compound & space group & system & functional & result & experimental value \\
\hline
WMoSSe3 & Pm, no. 6 & +1.6% uniaxial deformation along [010] & r²SCAN+D3(BJ) & maximum distance from Mo to its first-shell neighbors 2.537 Å; mean lateral strain ε_lat -0.297 % & - \\
TaNb2WC4 & R3m, no. 160 & R3m configuration, 10% heteroatomic pairs & HSE06 hybrid DFT & DOS near EF (about ±0.4 eV) 0.309 states/eV per atom & - \\
BaCaMn4Sb4 & Pm, no. 6 & constrained to the BaCaMn4Bi4 lattice & DFT (PBEsol) & total magnetic moment per atom 1.4 μB/atom & - \\
SrCa2TeN4 & Pmn2_1, no. 31 & - & DFT (PBEsol) & volume 18 Å³ per atom & - \\
V6Ga2C & P4/mmm & - & DFT (PBEsol) & DOS near EF (about ±0.2 eV) 0.714 states/eV per atom; shear modulus (VRH average) 86.31 GPa; Hill-averaged Young's modulus 226.4 GPa; elastic constant C11 323.5 GPa; elastic constant C12 138.9 GPa; elastic constant C13 145.7 GPa & - \\
ordered Ga0.5Al0.5As & P3m1, no. 156 & - & GW (G₀W₀@r²SCAN) & theoretical minimum direct energy gap 1.819 eV & - \\
CdSnSTe & Cm & at 3 GPa & HSE06 hybrid DFT & theoretical band gap Eg 0.0 eV & - \\
antiperovskite Ca3SnO & Pm-3m & -1.5% biaxial strain in the (110) plane & PBE0 & theoretical band gap Eg 1.0 eV & - \\
ordered Ga0.625Al0.375P & Amm2, no. 38 & -2% uniaxial deformation along [001] & HSE06 hybrid DFT & theoretical minimum direct energy gap 2.088 eV; E_strain 2.566 meV atom⁻¹; tension-positive uniaxial stress -1.955 GPa & - \\
B2 NiMn & - & (001)-plane biaxial strain: +1% & r2SCAN meta-GGA & theoretical band gap Eg 0.0 eV & unstrained NiMn (L1_0, P4/mmm): band gap = 0 eV (a metal, no gap) \\
Hf3Se4Te2 & C2/m, no. 12 & at 1 GPa & rev-vdW-DF2 & volume 26 Å³ per atom & - \\
CeN & Fm-3m & -0.5% biaxial strain in the (111) plane & DFT (PBEsol) & volume 15 Å³ per atom & unstrained CeN (Fm-3m): volume = 15.73 Å³/atom (diffraction) \\